DFT-PBEsol run on FeLi2O3 [Cmc2_1] finished: mean atomic volume = 11 Å³ per atom
MS2 run on Al3ScC3 [P6_3/mmc], ε_biax = +0.75% in the (0001) plane finished: theoretical E_gap = 0.2 eV
DFT-PBE run on MgZn2O3 [Cm], +2.4% uniaxial strain along [100] finished: energy relative to the unstrained structure = 2.457 meV atom⁻¹, uniaxial stress (tension positive) = 2.808 GPa
DFT-PBE run on Ca3PF3 [Pm-3m] finished: mean atomic volume = 21 Å³ per atom
revPBE run on HfO2 [P4_2/nmc], ε_biax = -3.6% in the (100) plane finished: electron effective mass m* = 0.79 m_0
GFN1-xTB (tight binding) run on monoclinic Ga2O3, under +2.25% shear between [001] and [010] finished: energy relative to the unstrained structure = 0.053 meV atom⁻¹, shear stress component = 0.052 GPa
WC run on AlAgCoTi [P4mm], ε_biax = -2.4% in the (001) plane (remark: doubtful) finished: mean carrier speed at the Fermi energy = 2.491 10⁵ m/s
DFT-PBEsol run on SnOS [P213] (remark: doubtful) finished: mean nearest-neighbour distance = 2.290 Å, lattice parameter a = 5.719 Å, mean bond length between the Sn site and its 3 nearest neighbours = 2.111 Å
DFT (LDA) run on CsCl-type AuMg finished: mean atomic volume = 17 Å³ per atom [experiment: volume = 17.31 Å³/atom (diffraction)]
SevenNet-l3i5 (machine-learned potential) run on ordered MgSnS1.5Se0.5 [Cm] finished: incompressibility = 32 GPa
DFT-PBEsol run on 4H-Ge [P63/mmc], +3% biaxial strain in the (10-10) plane, other dimensions held finished: mean nearest-neighbour distance = 2.491 Å, minimum first-shell coordination distance d_min of Ge = 2.491 Å, maximum first-shell Ge–neighbour separation r_max = 2.544 Å
MACE-MPA-0+D3(BJ) (machine-learned potential) run on ordered MoS1.75Se0.25 [P3m1], ε_biax = -1.5% in the (0001) plane finished: energy relative to the unstrained structure = 9.278 meV atom⁻¹, mean in-plane stress σ_∥ (positive = tensile) = -5.678 GPa
GW (G₀W₀@PBEsol) run on tetragonal NbKO3 finished: theoretical smallest direct gap = 3.753 eV
PW91 run on CrNaSe2 [R-3m], under +1.5% shear between [0001] and [1-100] finished: total magnetic moment per atom = 0.8 μB/atom [experiment: unstrained CrNaSe2 (R-3m): saturation moment per atom = 0.75 μB (single crystal, in a saturating field, 2 K, SQUID magnetometry)]
DFT-PBE run on Sn3ZnSr2O9 [P4/mmm], P = 4.5 GPa finished: mean atomic volume = 13 Å³ per atom
SevenNet-0+D3(BJ) (machine-learned potential) run on NaLiMn2O4 [P2], -3% uniaxial strain along [001] finished: energy relative to the unstrained structure = 4.124 meV atom⁻¹, uniaxial stress (tension positive) = -4.377 GPa
DFT-PBEsol run on ordered GaP0.5As0.5 [P3m1], P = 3 GPa finished: relative volume variation = -3.540 %
GW (G₀W₀@PBEsol) run on Zn2SSe [P3m1], +3% biaxial strain in the (0001) plane finished: theoretical smallest direct gap = 2.510 eV
SevenNet-0 (machine-learned potential) run on ordered Sr0.5Ca0.5CrBi2 [P4mm] (remark: not the ground state) finished: lowest zone-centre optic mode frequency (negative when imaginary) = 27.18 cm-1
rSCAN run on SiC [C2] finished: theoretical E_gap = 0.0 eV [experiment: SiC (6H, P63mc): band gap = 3.02 eV (indirect)]
DFT-PBE run on LaTiO2Se [P4/mmm] finished: DOS near E_F (about ±0.2 eV) = 0.396 states/eV per atom
DFT-PBE run on V2Mn3P4 [P6_3/mmc] finished: lattice parameter a = 7.535 Å, unit-cell edge length c = 5.164 Å
DFT-PBEsol run on Ga2AlSb3 [P3m1] finished: incompressibility = 52 GPa
DFT (LDA) run on MnHgSSe [R3m] finished: DOS near E_F (about ±0.2 eV) = 0.543 states/eV per atom, mean carrier speed at the Fermi energy = 2.745 10⁵ m/s, spin polarization near E_F = -21.07 %, largest on-site spin moment = 2.407 μ_B
DFT-PBEsol run on TiAl2 [Cmmm], +0.75% uniaxial strain along [001] finished: theoretical E_gap = 0.0 eV
DFT-PBE run on RuCo3Si4 [R3], +0.75% biaxial strain in the (0001) plane finished: lattice parameter a = 6.430 Å, unit-cell edge length c = 7.825 Å, density ρ = 6.938 g/cm^3, mean nearest-neighbour distance = 2.325 Å, minimum first-shell coordination distance d_min of Ru = 2.372 Å, maximum first-shell Ru–neighbour separation r_max = 2.824 Å
DFT-PBEsol run on low quartz (SiO2), uniaxial strain ε = +0.75% along [0001] finished: mean atomic volume = 13 Å³ per atom [experiment: unstrained SiO2 (P3221): volume = 12.55 Å³/atom (diffraction)]
DFT-PBEsol run on Mg2Pb [Fm-3m] (remark: without LO-TO splitting) finished: highest-frequency Γ mode without LO–TO splitting = 204 cm-1
DFT (LDA) run on PdNi3 [Fm-3m], P = 8 GPa finished: total magnetic moment per atom = 0.4 μB/atom [experiment: Ni0.75Pd0.25 (alloy, Fm-3m) at ambient pressure: saturation moment per atom = 0.59 μB]
SevenNet-0 (machine-learned potential) run on Au6BSi2 [P-62m] (remark: without LO-TO splitting) finished: highest-frequency Γ mode without LO–TO splitting = 425 cm-1
GW (G₀W₀@LDA) run on cubic ZrSrO3 finished: theoretical smallest direct gap = 5.527 eV
DFT-PBEsol run on matlockite (PbFCl) [P4/nmm], -2.25% biaxial strain in the (001) plane finished: theoretical smallest direct gap = 3.313 eV [experiment: unstrained PbFCl (P4/nmm): band gap = 5.2 eV (single crystal, reflection spectroscopy)]